Calculated properties

## scandium phosphide (space group Fm-3m)
a learned potential, on a structure that the potential relaxed and DFT didn't results
MLIP-relaxed volume (no DFT relaxation): 18.51 Å³/atom
ΔEf with both energy and relaxation from an ML potential instead of DFT: -1.635 eV/atom
machine-learned force field energy above the hull of competing phases (MLFF-optimised geometry, not optimised by DFT): -271 meV per atom
observed: volume 18.74 Å³/atom (diffraction), formation enthalpy -343 kJ/mol, or -1.78 eV/atom (298 K, Knudsen effusion at 1767-2209 K)

## CuVO4H2 (space group C2/c), (100)-oriented surface
r2SCAN+rVV10 results
specific surface energy: 0.4 J/m^2

## CrGe3Te5 (space group P3m1), (0001)-oriented surface
r2SCAN+rVV10 results
specific surface energy: 0.2 J/m^2

## Re2VN2 (space group P6_3/mmc)
DFT (r2SCAN) results
shear elastic modulus: 252 GPa
Young modulus: 625 GPa

## TaHfLuO6 (space group P2_1/c)
hybrid DFT (HSE06) results
atomic volume: 12 Å³/atom

## Ga3Mo2 (space group P4/mbm), (221)-oriented surface
DFT (r2SCAN) results
remark: perhaps lowered by a distortion
specific surface energy: 1.1 J/m^2

## Ta2Hg2O7 (space group P3_121)
hybrid DFT (HSE06) results
calculated smallest direct gap: 2.34 eV
calculated energy gap including spin-orbit interaction: 2.31 eV
observed: Ta2Hg2O7 (Fd-3m): band gap 1.8 eV

## KNaCa3Co8Ge8 (space group I4mm)
r2SCAN+rVV10 results
shear elastic modulus: 37 GPa
Young modulus: 88 GPa